r2SCAN+rVV10 gives chalcopyrite zinc tin diarsenide a volume of 25 Å³ per atom. Experiment gives ZnSnAs2 (I-42d) a volume of 25.04 Å³/atom (diffraction).
r²SCAN gives the (10-12) surface of Ca2PdAuAs2 [P-6m2] (ending in AuAs over Ca) a work function of 4.0 eV.
HSE gives a (210)-oriented Ba$_{2}$As$_{2}$S$_{5}$ surface [Pca2$_{1}$, orthorhombic] (terminated by half a layer of As$_{2}$S$_{10}$ over AsS, from the bulk band edges) an electron affinity of 3.4 eV.
r2SCAN+rVV10 gives the (001) surface of SrPd2Bi2 [P4/nmm] (ending in Pd over 2 Bi) a work function of 4.3 eV.
r2SCAN with HSE06 band edges gives a tantalum-on-polonium substitution (Ta$_{\mathrm{Po}}$) in polonium(IV) oxide (PoO$_{2}$) [Fm$\bar{3}$m, cubic] a transition level below conduction band (+1/0) of 0.00 eV.
r²SCAN predicts that a (10$\bar{1}$2) slab of MgIr$_{2}$ intermetallic [P6$_{3}$/mmc, hexagonal] (terminated by Mg over 2 Ir, Mg and Ir) has a tensile surface stress averaged over directions of 1.7 N/m.
r2SCAN+rVV10 with HSE06 band edges predicts that a selenium-on-silicon antisite defect (Se$_{\mathrm{Si}}$) in olivine-type Ca$_{2}$SiSe$_{4}$ (remark: further charges may be stable) has a transition level above valence band (+2/0) of 0.71 eV, a transition level below conduction band (+2/0) of 2.75 eV, a transition level above valence band (0/-1) of 2.03 eV, a transition level below conduction band (0/-1) of 1.42 eV, a transition level above valence band (-1/-2) of 2.19 eV and a transition level below conduction band (-1/-2) of 1.27 eV.
r²SCAN gives a (110) slab of In$_{3}$AlP$_{4}$ (indium aluminum phosphide) [P$\bar{4}$3m, cubic] (terminated by InAlP$_{2}$ over P, from the bulk band edges) an ionization potential of 5.6 eV.
HSE gives a (132) slab of Mg$_{2}$CdS$_{3}$ (magnesium cadmium sulfide) [Fdd2, orthorhombic] (terminated by Mg$_{2}$CdS$_{3}$ over Mg$_{2}$CdS$_{3}$, from the bulk band edges) an electron affinity of 3.5 eV.
r²SCAN predicts that the (100) surface of FeNi [C2/m] (ending in FeNi over FeNi) has an outer atoms move out from slab middle (Fe) of 0.02 Å and an outer atoms move out from slab middle (Ni) of -0.07 Å.
r2SCAN with HSE06 band edges predicts that a magnesium-on-lithium substitution (Mg$_{\mathrm{Li}}$) in LiZn(CO$_{3}$)(OH) [Pmn2$_{1}$, orthorhombic] (in the growth that favours it most) (remark: further charges may be stable) has a formation energy with Fermi level at valence band top (charge +1) of -1.75 eV and a formation energy with Fermi level at valence band top (charge -1) of 8.81 eV.
r²SCAN predicts that a (011) slab of Fe$_{5}$CoAl$_{6}$ intermetallic [P2/m, monoclinic] (terminated by half a layer of Fe over Al and Fe and, on the other side, terminated by half a layer of Fe over Al) has a mean surface energy of 2.22 J/m² and a mean tensile surface stress averaged over directions of 1.4 N/m.
r2SCAN+rVV10 with HSE06 band edges gives a lithium-on-cadmium substitution (Li$_{\mathrm{Cd}}$) in Ag$_{2}$CdSnSeS$_{3}$ [Cm, monoclinic] (in the growth that favours it most) a formation energy with Fermi level at valence band top (charge +1) of 1.48 eV, a formation energy with Fermi level at valence band top (charge 0) of 0.91 eV and a formation energy with Fermi level at valence band top (charge -1) of 0.98 eV.
r²SCAN predicts that SrCa$_{2}$O$_{3}$ (strontium calcium oxide) [P$\bar{3}$m1, trigonal] has a nearest neighbours (Ca–O) of 2.43 Å and a nearest neighbours (Sr–O) of 2.53 Å.
r2SCAN+U predicts that a (010) slab of Zn$_{2}$WO$_{4}$ (zinc tungsten oxide) [C2/c, monoclinic] (terminated by 2 O over 2 Zn) has a tensile surface stress averaged over directions of 0.3 N/m.
RPA+ on HSE06's orbitals gives interstitial nickel (Ni$_{\mathrm{i}}$) diffusion in hexagonal lanthanum sesquioxide (neutral) (remark: this method missed its lab check) a migration barrier (within the (0 0 1) plane) of 0.62 eV.
RPA+ on HSE06's orbitals predicts that Zr migration by the vacancy mechanism in HfO2 (polar orthorhombic, on Hf's site, paired with a vacancy of Hf, charge -4) (remark: The r2SCAN search in 96 sites also met a path whose top is at only about 2.3 eV; this method missed its lab check) has a migration barrier (within the (0 1 0) plane) of 2.92 eV.
r²SCAN predicts that a (001) slab of LaCuS$_{2}$ (lanthanum copper sulfide) [P2$_{1}$/c, monoclinic] (terminated by half a layer of S over Cu) has a tensile surface stress averaged over directions of -0.1 N/m.
r²SCAN predicts that a (010) slab of Zn$_{3}$MoN$_{4}$ (zinc molybdenum nitride) [Pmn2$_{1}$, orthorhombic] (terminated by Zn$_{2}$N$_{2}$ over ZnMoN) has a surface energy of 1.0 J/m².
HSE gives a silicon-on-gallium substitution (Si$_{\mathrm{Ga}}$) in GaPSeS$_{3}$ [P1, triclinic] a transition level above valence band (+1/0) of 2.37 eV, a transition level below conduction band (+1/0) of 0.77 eV, a transition level above valence band (0/-1) of 2.71 eV and a transition level below conduction band (0/-1) of 0.42 eV.
r²SCAN gives the (001) surface of YPd [Cmcm] (ending in YPd over YPd) a work function of 3.4 eV.
r2SCAN with HSE06 band edges gives a calcium-on-germanium antisite defect (Ca$_{\mathrm{Ge}}$) in CaGe$_{4}$O$_{9}$ [C2, monoclinic] (site 4c at 0.22 0.29 0.32, in the growth that favours it most) (remark: further charges may be stable) a formation energy with Fermi level in mid gap of 4.32 eV.
r2SCAN with HSE06 band edges gives an aluminum-on-magnesium substitution (Al$_{\mathrm{Mg}}$) in orthorhombic magnesium germanium nitride [Pna2$_{1}$, orthorhombic] (in the growth that favours it most) a formation energy with Fermi level in mid gap of 0.48 eV.
HSE predicts that the (105) surface of Cu2MgSiS4 [I-42m] (ending in Cu over S and Mg, from the bulk band edges) has an electron affinity of 2.9 eV.